Simulation summary

- BaCaPd10 [Pmmm], neutral Pd vacancy (site 3 of 5), 24-atom cell, from the pure elements: MACE-MPA-0 (machine-learned potential) formation energy 0.8 eV
- Ti3AlC [Cmcm], neutral Ti vacancy (15-fold site), 30-atom cell: MS-PBEl density of states within about 0.4 eV of the Fermi level 0.703 states/eV per atom
- trigonal Mg$_2$YAs$_2$ [P$\bar{3}$m1], (11$\bar{2}$0) slab, 10.7 Å thick: HSEsol density of states within about 0.2 eV of the Fermi level 0.398 states/eV per atom
- Ba$_2$LaO$_3$, (001) slab, ca. 12 Å thick, in the ordered crystal's own setting, outermost Ba sites occupied by Sr: GGA-PBEsol mean distance to the nearest neighbour 2.449 Å, height between the outermost atoms 9.379 Å, distance from a replaced site to the nearest atom of the rest of the film 2.423 Å
- L10 AuCu [P4/mmm], Sb$_\text{Cu}$ center, 1 out of 16: GGA-PBEsol substitution energy 0.8 eV
- Mg4La2PtAg [Amm2], (110) surface, 3.9 Å film: vdW-DF2 calculated band gap 0.0 eV
- tetragonal CaFeB [P4/nmm], neutral Ca$_\text{i}$ center, 24-site supercell: DFT-LDA density of states within about 0.4 eV of the Fermi level 0.832 states/eV per atom, spin polarisation near the Fermi level -23.02 %, net spin moment of the cell 4.68 μB, largest spin moment on one atom 0.645 μB
- orthorhombic TaIrSi [Pnma], Sc$_\text{Ta}$ center, 1 out of 8: HSE12s density of states within about 0.4 eV of the Fermi level 0.258 states/eV per atom
- orthorhombic La$_2$IrPt$_3$Ga$_4$ [C222], Zn$_\text{Ga}$ center (site 2 of 3), 1 out of 12: r2SCAN+SOC substitution energy 0.5 eV
- monoclinic hafnium trisulfide (HfS$_3$) [P2$_1$/m], Nb$_\text{Hf}$ center, 1 out of 12: rVV10 (remark: doubtful) substitution energy 1.8 eV
- K3LaF6 [C2/m], (010) surface, 13.3 Å film: HSE calculated band gap 7.1 eV
- orthorhombic SbAs$_3$Se$_6$ [Pmc2$_1$]: PET-OMat-S+D3(BJ) (machine-learned potential) volume 24 Å³/atom
- monoclinic SiGe$_3$C$_4$ [Cm]: HSEsol calculated band gap 2.8 eV
- La3LuO6 [R-3], neutral La-on-Lu antisite (site 1 of 2), 40-atom cell: HSE mean outward shift of the defect site's first shell of neighbours 0.137 Å, largest shift of a host atom 0.156 Å
- TaW4Ir5 [P4/mmm]: HSE (remark: doubtful: it includes the strain energy of another functional's geometry) formation energy -0.4 eV/atom
- orthorhombic ScMnRh$_6$ [Pmmm]: r²SCAN lattice constant a 3.853 Å, lattice constant b 5.445 Å, lattice constant c 5.448 Å
- trigonal RbGaPH [P3m1]: PET-MAD-S 1.6 (machine-learned potential) formation energy -0.5 eV/atom
- tetragonal SrCu$_2$O$_2$ [I4$_1$/amd]: RS-DDH calculated widest gap near the Fermi level 3.419 eV, calculated gap between filled and empty levels 3.419 eV; vs expt.: band gap 3.3 eV
- K4ThO4 [C2/m], (010) surface, 7.5 Å film: GGA-PBEsol calculated smallest direct gap 1.305 eV
- cubic Ta$_3$MoC$_4$ [Pm$\bar{3}$m]: MS-B86bl calculated band gap 0.0 eV
- Ca$_6$AuSb$_2$, (10$\bar{1}$0) slab, ~14 Å thick, indexed on the ordered crystal's axes: HSE calculated band gap 0.0 eV
- orthorhombic Ti$_3$Fe$_5$RuSi$_3$ [Imm2]: GGA-PBEsol (remark: doubtful: the gap is so narrow that the bands may be inverted) hole mass (harmonic mean over directions) 0.330 m_e
- tetragonal La$_9$Ru$_4$In$_5$ [I4/mmm]: r²SCAN density of states within about 0.4 eV of the Fermi level 0.689 states/eV per atom
- monoclinic CuClI [C2/m], 2D sheet, layer number N = 1: r2SCAN+D3(BJ) formation energy -0.5 eV/atom
- orthorhombic magnesium oxide (MgO) [Ibam], P$_\text{O}$ center (site 2 of 3), 1 out of 24: revTPSS net spin moment of the cell 1 μB, largest spin moment on one atom 0.313 μB
- tetragonal WAu$_4$ [I4/m]: GGA-PBEsol volume 17 Å³/atom
- ErH₃O₃(0001) surface [P6₃/m], 3.5 Å thick layer: r²SCAN (remark: not the ground state; doubtful: the reference from which the result counts may be unsound) surface energy 0.2 J/m2
- tetragonal ZrRu$_2$Si$_2$ [I4/mmm]: MACE-MPA-0 (machine-learned potential) elastic constant C44 57.50 GPa, Poisson's ratio (Hill average) 0.328, longitudinal speed of sound in a polycrystal 6.371 km/s, transverse speed of sound in a polycrystal 3.225 km/s, elastic Debye temperature 428.7 K
- trigonal In$_2$BNP$_2$ [P3m1], neutral O$_\text{i}$ center, 24-site supercell: vdW-DF-cx density of states within about 0.4 eV of the Fermi level 0.095 states/eV per atom
- trigonal Fe$_9$PtPd$_2$ [P$\bar{3}$m1]: GGA-PBEsol lattice constant a 5.182 Å, lattice constant c 6.368 Å, density 10.21 g/cm³, mean distance to the nearest neighbour 2.589 Å, shortest distance between two atoms 2.588 Å
- Sc5CoGa4 [P4/mmm], (110) surface, 4.5 Å film: r²SCAN calculated band gap 0.0 eV
- monoclinic In$_3$Au$_2$P$_5$ [C2/m]: r²SCAN density 7.656 g/cm³, mean distance to the nearest neighbour 2.601 Å, lattice constant a 12.51 Å, lattice constant b 3.803 Å, lattice constant c 9.317 Å, β of the conventional cell 119.0 °